Measurements on unstrained Ba2WO5 (Pnma) find a band gap of 3.9 eV (powder, UV-vis diffuse reflectance). Ba2WO5 [Pnma] (+1.5% shear strain between [001] and [100]) was studied in CAM-B3LYP, where its calculated band gap equals 7.5 eV.
MnRhCoGe [F-43m] (+1% uniaxial strain along [111]) was studied in v2-sregTM, where its calculated band gap equals 0.0 eV.
Within DFT-PBEsol, Cs6RbKHg4P4 [Cm] is found to have a calculated band gap of 0.7 eV.
Within DFT-HSE06, MgGeAs2 [I-42d] is found to have a calculated band gap of 1.5 eV.
PdSnTeSe3 [P21] (+2% uniaxial strain along [010], other dimensions held) was studied in DFT (LDA) (remark: doubtful: the gap is so narrow that the bands may be crossed or inverted), where its calculated band gap equals 0.1 eV.
PbH4 [C2/c] was studied in DD-r²SCANH, where its calculated band gap equals 6.8 eV.
Within DFT-PBEsol, In2Ga3As4Sb [I-4m2] (-1% uniaxial strain along [100]) is found to have a calculated band gap of 0.0 eV.
double perovskite barium ferromolybdate was studied in PBEsol+DMFT, where its calculated band gap equals 0.0 eV.
orthorhombic beryllium silicon nitride [Pna21] (+1.5% biaxial strain in the (001) plane) was studied in HSEsol, where its calculated band gap equals 6.4 eV.
Within DFT-PBEsol, Hf3IrPdIn3 [P-6] (on the lattice of Ti3IrPdIn3) is found to have a calculated band gap of 0.0 eV.
Ga5NPAs3 [Cm] (at 8 GPa) was studied in DFT-HSE06, where its calculated band gap equals 1.0 eV.
Within rev-vdW-DF2, GeSbSe [C2/m] is found to have a calculated band gap of 0.0 eV.
Within DFT-PBEsol, Ga4AlP5 [R3m] (+1.6% biaxial strain in the (0001) plane) is found to have a calculated band gap of 1.3 eV.
Within DFT (LDA), UFeAs2 [P4/nmm] (+1% uniaxial strain along [100]) is found to have a calculated band gap of 0.0 eV.
Within DFT-HSE06, Ru5Rh [C2/m] (+2.4% biaxial strain in the (001) plane, other dimensions held) is found to have a calculated band gap of 0.0 eV.
Within DFT (LDA), LaHAt2 [R3m] is found to have a calculated band gap of 2.5 eV.